Task: estimate the PW91 result for a sheet of WVSe2Te2 (+3% uniaxial strain along a shortest lattice vector).
Answer: DOS near E$_{F}$ (about ±0.2 eV) 0.518 states/eV per atom

Q: What does LDA give for the hafnium ruthenium nitride Hf$_{2}$Ru$_{3}$N$_{5}$ (space group I4/mmm)?
A: The DOS near E$_{F}$ (about ±0.2 eV) is 0.833 states/eV per atom, the degree of spin polarisation around E$_{F}$ is 1.27 % and the largest atomic spin magnetic moment is 0.222 Bohr magnetons.

Task: estimate the PBE result for siderite (iron(II) carbonate) (+1.6% biaxial strain in the (0001) plane, other dimensions held).
Answer: DOS near E$_{F}$ (about ±0.2 eV) 0.912 states/eV per atom, degree of spin polarisation around E$_{F}$ -100 %, largest atomic spin magnetic moment 3.659 Bohr magnetons, strain energy 4.799 meV per atom and mean in-plane stress (negative in compression) 4.864 GPa
In experiments on unstrained FeCO3 (calcite type, R-3c), the ordered moment is 5 μB (for Fe, neutron diffraction).

Q: What does vdW-DF give for the cadmium ruthenium phosphide CdRuP$_{2}$ (space group R3m) (remark: doubtful: the average over energy may be far from the value at the Fermi level itself, and can even change the other way)?
A: The DOS near E$_{F}$ (about ±0.2 eV) is 0.884 states/eV per atom.

Task: estimate the LDA result for the cobalt nickel silicide CoNiSi$_{4}$ (space group P4/mmm) (at 3 GPa).
Answer: DOS near E$_{F}$ (about ±0.2 eV) 0.176 states/eV per atom

Q: What does LAK give for the manganese nickel gold arsenide Mn$_{2}$NiAuAs$_{2}$ (space group R3m)?
A: The DOS near E$_{F}$ (about ±0.2 eV) is 0.215 states/eV per atom, the degree of spin polarisation around E$_{F}$ is 77.27 % and the largest atomic spin magnetic moment is 4.217 Bohr magnetons.

Task: estimate the WC result for Mn3Ir (space group P63/mmc) (+3% uniaxial strain along [1-100]).
Answer: DOS near E$_{F}$ (about ±0.2 eV) 1.091 states/eV per atom

Task: estimate the PBE result for BiFe$_{2}$SbO$_{6}$ (space group Cm) (-2% biaxial strain in the (100) plane) (remark: doubtful).
Answer: DOS near E$_{F}$ (about ±0.2 eV) 0.174 states/eV per atom and degree of spin polarisation around E$_{F}$ -18.86 %

Task: estimate the PBE result for InGaSb2 (space group Pmmn).
Answer: DOS near E$_{F}$ (about ±0.2 eV) 0.400 states/eV per atom

Task: estimate the r²SCAN result for cubic perovskite lanthanum iron oxide.
Answer: DOS near E$_{F}$ (about ±0.2 eV) 0.304 states/eV per atom, degree of spin polarisation around E$_{F}$ -35.80 % and largest atomic spin magnetic moment 3.648 Bohr magnetons
Experiment gives LaFeO3 (Pnma) an ordered moment of 4.4 μB (for Fe, 110 K, neutron powder diffraction).

Q: What does PBE give for intermetallic CoAgCu$_{2}$ (space group Cmmm)?
A: The DOS near E$_{F}$ (about ±0.2 eV) is 0.851 states/eV per atom, the average band velocity magnitude at E$_{F}$ is 2.982 10⁵ m/s, the degree of spin polarisation around E$_{F}$ is -66.81 %, the largest atomic spin magnetic moment is 1.574 Bohr magnetons, the direction-averaged ω$_{p}$ is 5.843 eV and the mean ρ$_{0}$ × λ over crystal directions is 8.737 10⁻¹⁶ Ω m².

Task: estimate the optB88-vdW result for B2 InY (on the lattice of MgY).
Answer: DOS near E$_{F}$ (about ±0.2 eV) 0.583 states/eV per atom and average band velocity magnitude at E$_{F}$ 4.375 10⁵ m/s

Task: estimate the LDA result for intermetallic Nb$_{2}$Cu$_{3}$Ag (space group R-3m).
Answer: DOS near E$_{F}$ (about ±0.2 eV) 1.663 states/eV per atom

Task: estimate the LDA result for intermetallic Ti$_{2}$Nb$_{2}$Co$_{5}$Ni (space group P4/mmm) (+1.5% uniaxial strain along [110]).
Answer: DOS near E$_{F}$ (about ±0.2 eV) 1.399 states/eV per atom, degree of spin polarisation around E$_{F}$ 0.50 % and largest atomic spin magnetic moment 0.551 Bohr magnetons

Q: What does r²SCAN give for CuSn3O4 (space group P4mm) (at 6 GPa)?
A: The DOS near E$_{F}$ (about ±0.2 eV) is 0.200 states/eV per atom.

Task: estimate the PBEsol result for the hafnium titanium chromium carbide Hf$_{2}$Ti$_{2}$CrC$_{5}$ (space group R-3m) (remark: doubtful).
Answer: DOS near E$_{F}$ (about ±0.2 eV) 0.261 states/eV per atom